Compound; Symmetry; System; experimental value; Theory; Remark; Result
tetragonal Sc5Y3N8; P4mm, no. 99; -; -; SG4; -; atomic volume 12 Å³/atom
tetragonal strontium tungsten oxide (SrWO4); I41/a, no. 88; in the BaWO4 lattice; unstrained SrWO4 (I41/a): refractive index = 1.8618 (at 589 nm, in the basal plane); DFT (PBEsol); -; "lowest zone-centre optic mode frequency (negative when imaginary) 64.27 cm-1; mean high-frequency relative permittivity 3.301; static refractive index n(0) averaged over directions 1.817; birefringence (ne − no) 0.005"
InAl4Sb4P; Cm; -; -; r2SCAN-L; -; atomic volume 28 Å³/atom
CdZnSSe; R3m; -3% uniaxial strain along [0001]; -; PET-MAD-S 1.6 (machine-learned potential); -; atomic volume 24 Å³/atom
monoclinic ordered Mg0.4Cd0.2Hg0.2Zn0.2S; Cm, no. 8; -; -; hybrid DFT (HSE06); -; theoretical smallest valence-to-conduction band gap at the same k-point 2.600 eV
orthorhombic La2Ag3Si; Pmm2, no. 25; -; -; SevenNet-l3i5 (machine-learned potential); -; formation energy per atom -0.4 eV atom⁻¹
tetragonal Ru2CuAl3; P4/mmm, no. 123; -; -; HISS; -; electronic density of states near the Fermi level (within about 0.4 eV) 0.188 states/eV per atom
monoclinic Ge4Sn2S4TeSe; Cm, no. 8; biaxially strained by -1.5% in the (001) plane, cell otherwise fixed; -; DFT (PBEsol); -; "strain energy 4.240 meV per atom; mean in-plane stress σ∥ (positive = tensile) -2.129 GPa"
tetragonal Ga2BAs3; I-4m2, no. 119; biaxial ε∥ = -1.5%, (001) plane; -; PET-MAD-S 1.6+D3(BJ) (machine-learned potential); -; "strain energy 4.468 meV per atom; mean in-plane stress σ∥ (positive = tensile) -2.557 GPa"
gold (Au); -; biaxial ε∥ = -1.5%, (111) plane; unstrained Au (Fm-3m): volume = 16.88 Å³/atom (293 K, diffraction); DFT (LDA); -; atomic volume 17 Å³/atom
hexagonal titanium diboride; -; -; -; DFT (PBEsol); -; "electronic density of states near the Fermi level (within about 0.4 eV) 0.138 states/eV per atom; intraband plasma frequency ωp (isotropic average) 3.587 eV; intraband plasma energy for polarisation parallel to the basal plane 3.694 eV; orientationally averaged ρλ figure of merit 22.94 10⁻¹⁶ Ω m²; in-plane ρλ product 21.07 10⁻¹⁶ Ω m²; (ρλ)_c 27.89 10⁻¹⁶ Ω m²"
monoclinic VBiO5; C2/c, no. 15; -; -; HISS; -; theoretical band-gap energy 3.2 eV
rhombohedral LaLiSTe; R-3m, no. 166; biaxial ε∥ = +1.5%, (10-10) plane; -; DFT (PBEsol); -; theoretical smallest valence-to-conduction band gap at the same k-point 2.381 eV
orthorhombic V3Ru; Immm, no. 71; in the Nb3Ru lattice; -; hybrid DFT (HSE06); -; lowest zone-centre optic mode frequency (negative when imaginary) 80.12 cm-1
orthorhombic ordered Na2AgP0.5Sb0.5; Amm2, no. 38; -; -; DFT (PBEsol); doubtful; CBM effective mass 0.27 m0
HfZrN2O; I4mm; at 12 GPa; -; DFT (r2SCAN); -; atomic volume 16 Å³/atom
tetragonal YHfNb2Ge2; P4mm, no. 99; -; -; PET-MAD-S 1.6 (machine-learned potential); -; formation energy per atom -0.7 eV atom⁻¹
double perovskite LiLa2NbO6; -; shear strain of +3% between the [001] and [010] directions; -; hybrid DFT (HSE06); -; lowest zone-centre optic mode frequency (negative when imaginary) 65.32 cm-1
triclinic MgGa2Se3Te; P1, no. 1; -; -; DFT (r2SCAN); -; formation energy per atom -0.8 eV atom⁻¹
orthorhombic ordered InP0.2As0.6Sb0.2; Imm2, no. 44; -; -; DFT (PBEsol); without LO-TO splitting; top zone-centre optical mode 291 cm-1
Fe5Ga; C2/m; +2.4% uniaxial strain along [010], other dimensions held; -; DFT (r2SCAN); -; lowest zone-centre optic mode frequency (negative when imaginary) 119.0 cm-1
triclinic BaAg2GeSSe3; P1, no. 1; +2% strain applied along the [100] axis; -; PET-OMat-S (machine-learned potential); -; atomic volume 27 Å³/atom
K2AlH5; P4/mmm; -; -; HSE12; -; "theoretical smallest valence-to-conduction band gap at the same k-point 4.033 eV; direction-averaged hole mass mh (harmonic mean) 0.917 m0"
tetragonal TiCu2Ge; P4/mmm, no. 123; -; -; DFT (PBEsol); -; "second-order elastic constant C13 112.4 GPa; second-order elastic constant C33 187.8 GPa; second-order elastic constant C44 73.47 GPa; intraband plasma frequency ωp (isotropic average) 4.337 eV; intraband plasma energy for polarisation parallel to the basal plane 4.509 eV; c-axis Drude plasma frequency 3.970 eV"
monoclinic KSePTe; Cc, no. 9; -; -; DFT (PBEsol); doubtful; CBM effective mass 1.45 m0
monoclinic Ca2AuGa3; Cm, no. 8; -; -; SG4; -; formation energy per atom -0.6 eV atom⁻¹
rhombohedral Ag4SrSb2; R-3m, no. 166; -; -; HISS; -; theoretical band-gap energy 0.0 eV
rhombohedral In6AlAs6Sb; R3m, no. 160; -; -; DFT (PBEsol); -; atomic volume 28 Å³/atom
bromellite (beryllia); -; -; cohesive energy = 1183.1 kJ/mol, or 6.131 eV per atom (298 K, standard enthalpy of atomisation); AFQMC; -; atomisation energy per atom 6.193 eV atom⁻¹
rhombohedral Fe7Ni; R-3m, no. 166; -; -; DFT (PBEsol); -; atomic volume 11 Å³/atom
monoclinic Mg2Cd3ZnO6; C2, no. 5; -; -; DFT (r2SCAN); without LO-TO splitting; top zone-centre optical mode 639 cm-1
hcp elemental silver; P63/mmc, no. 194; -; -; BLYP; -; "electronic density of states near the Fermi level (within about 0.2 eV) 0.284 states/eV per atom; average band velocity magnitude at EF 14.08 10⁵ m/s"